First-principles data

crystal; space group; case; measured; method; remark; net magnetic moment [μB/atom]
alpha-Co; P6_3/mmc; -; saturation moment per atom 1.715 μB (hcp, 0 K); r²SCAN; -; 1.76
trigonal MoCrTaC3; P3m1; +1% biaxial strain in the (0001) plane; -; PBEsol; -; 0.27
Fe2CoPt; Amm2; -1.5% uniaxial strain along [001]; -; PBE; -; 1.86
L10 NiFe; P4/mmm; -; Fe0.5Ni0.5 (alloy, Fm-3m): saturation moment per atom 1.69 μB (experimental value quoted from Swartzendruber et al.); PBE+rVV10L; -; 1.61
Ti2Co21B6; Fm-3m; -; -; rVV10; -; 0.65
monoclinic FeMnZn2F10; P2_1/c; -; -; PBE+U; -; 0.00
tetragonal Fe; I4/mmm; -0.8% uniaxial strain along [100]; Fe (bct, I4/mmm): saturation moment per atom 2.2 μB (40 K, 0.8 nm film on MgO(001), Au capped, polarised neutron reflection); r²SCAN; -; 0.00
Ni2In-type NiMnGe; -; -3% biaxial strain in the (0001) plane, other dimensions held; -; LDA; -; 0.81
MgMnO2; R-3m; -; -; SCAN; not the ground state; 1.25
rhombohedral CdNiMn2Sb2; R3m; -; -; PBEsol; -; 1.24
rhombohedral Sn2Co3; R-3m; +4.5% biaxial strain in the (0001) plane; -; r²SCAN; -; 0.89
CoTi; Pm-3m; -; -; PBEsol; doubtful; 0.36
tetragonal VTiSr2O6; P4/mmm; -; -; PBEsol; -; 0.06
cubic Rh2CoO4; Fd-3m; -1.5% biaxial strain in the (001) plane; -; PBE; -; 0.43
C1b MnNiSb; -; -; saturation moment per atom 1.33 μB (C1_b half-Heusler); PBE; -; 1.33
PbTiPBr; -; 2D form; -; HSE06; -; 0.26
tetragonal Ni6PtFe; P4/mmm; -; -; LDA; -; 0.82
hexagonal VAlO2Se2; P-6m2; at 2 GPa; -; PBE+D3(BJ); -; 0.07
orthorhombic AlCu2Co; Cmmm; -; -; vdW-DF-cx; -; 0.34
CrTaO4; Cmmm; -3% biaxial strain in the (001) plane; -; HSE06; -; 0.50
tetragonal MnSc2S4Cl2; I4/mmm; +2.25% shear strain between [110] and [001]; -; r2SCAN+rVV10; -; 0.33
NaBaMnF6; Cc; -; -; PBE+U; -; 0.44
orthorhombic SbVO4; Cmmm; -; -; HSE03; -; 0.33
hexagonal VMoTe4; P-6m2; -0.75% biaxial strain in the (0001) plane; -; rev-vdW-DF2; -; 0.15
tetragonal ScFeLa2O6; P4/mmm; at 20 GPa; -; AM05; -; 0.23
rhombohedral AgCo3W2; R-3m; -; -; PBE; -; 0.74
NiO; -; 2D form, +1.6% uniaxial strain in its plane, at right angles to a shortest lattice vector; -; PBE; -; 0.60
tetragonal MnHfBa2O6; P4/mmm; -; -; BLYP; not the ground state; 0.30
rhombohedral Pt3Co3FeMn; R-3m; -; -; PBE; -; 1.47
PdCo2RuGe2; P-6m2; -; -; BLYP; -; 0.32
hexagonal ReTiSe4; P-6m2; at 1 GPa; -; LDA; -; 0.00
orthorhombic Ni3Co3Fe2; Fmmm; -4.5% uniaxial strain along [010]; -; PBEsol; -; 1.47